First-principles data

PBE+D3 run on tetragonal BaPbO2S [P4/mmm] finished: volume = 21.0 Å³/atom
GGA-PBE run on cubic WSe3 [Pm-3m] finished: density of states within about 0.2 eV of the Fermi level = 0.731 states/eV per atom, mean Fermi velocity = 5.696 10⁵ m/s
GGA-PBEsol run on orthorhombic TaSbO5 [Pmc2_1] finished: bulk modulus = 196 GPa
PET-OMAD-S (machine-learned potential) run on rhombohedral Cd2SeTe [R3m] (remark: without LO-TO splitting) finished: top optical phonon = 173 cm-1
GGA-PBE run on monoclinic Y2ScInN4 [Cm], -2% (001) biaxial strain finished: calculated smallest direct gap = 1.413 eV
r²SCAN run on SnPF [P-6m2] finished: density of states within about 0.2 eV of the Fermi level = 0.247 states/eV per atom, mean Fermi velocity = 9.678 10⁵ m/s
HSE06@PBE run on SrAl2ZrO6 [P4/mmm] finished: calculated band gap = 3.60 eV
GGA-PBE run on tetragonal TiTaRu2 [P4/mmm] (remark: without LO-TO splitting) finished: top optical phonon = 264 cm-1
PET-MAD-S 1.6+D3(BJ) (machine-learned potential) run on rhombohedral PbSnP2 [R3m] finished: elastic constant C11 = 75.62 GPa, elastic constant C12 = 23.18 GPa, elastic constant C13 = 5.68 GPa, elastic constant C33 = 25.30 GPa, elastic constant C44 = -1.53 GPa
GGA-PBEsol run on orthorhombic HfVN2 [Pmmn] finished: calculated band gap = 0.00 eV
rigid-ion Morse (force field) run on monoclinic SnSiO4 [P2] (remark: without LO-TO splitting) finished: top optical phonon = 1005 cm-1
GLLB-SC run on monoclinic CdHgBr4 [C2/m], lattice parameters set to CdHgCl4 values (remark: doubtful) finished: hole mass (harmonic mean over directions) = 0.811 m_e
PBE+D3 run on nitratine (NaNO3) [R-3c], -2% biaxial strain in the (0001) plane (remark: without LO-TO splitting) finished: top optical phonon = 1350 cm-1; vs experiment: NaNO3 (R-3c): highest zone-centre phonon = 1384 cm⁻¹ (powder, film, micro-Raman)
GGA-PBEsol run on monoclinic BiSbTe3 [C2/m] (remark: doubtful) finished: density of states within about 0.2 eV of the Fermi level = 0.045 states/eV per atom
r2SCAN+SOC run on LaIn2N3 [P-3m1], P-3m1 order with 17% unlike pairs finished: energy relative to the P-3m1 order with 33% unlike pairs = 31.19 meV/atom
GW (G0W0@PBE) run on trigonal HgZnS2 [P3m1] finished: calculated smallest direct gap = 0.897 eV
ADP (force field) run on α-Zr [P6_3/mmc] finished: lowest optical phonon at the zone centre (negative if imaginary) = 83.68 cm⁻¹
r2SCAN+rVV10 run on orthorhombic PbSnSSe [Amm2] finished: energy of formation = -0.56 eV/atom
GFN1-xTB (tight binding) run on SiGe3 [P3m1] finished: lowest optical phonon at the zone centre (negative if imaginary) = 46.49 cm⁻¹
GGA-PBEsol run on trigonal La2ScIn9 [P-3m1] finished: energy of formation = -0.46 eV/atom
GGA-PBEsol run on ZrHfO4 [Cmmm] finished: lowest optical phonon at the zone centre (negative if imaginary) = 109.8 cm⁻¹, mean electronic relative permittivity = 4.934, long-wavelength refractive index (mean over directions) = 2.221
r2SCAN+rVV10 run on WMo3S6Te2 [Imm2], +1.5% biaxial strain in the (010) plane finished: calculated smallest direct gap = 0.551 eV
GFN1-xTB (tight binding) run on monoclinic SnSi5C6 [Cm], -3% (001) biaxial strain finished: volume = 11.0 Å³/atom
PET-OMAD-S (machine-learned potential) run on trigonal Al3P2As [P3m1], uniaxial [1-100] strain of +0.75% finished: energy relative to the unstrained cell = 0.401 meV/atom, uniaxial stress, positive in tension = 0.806 GPa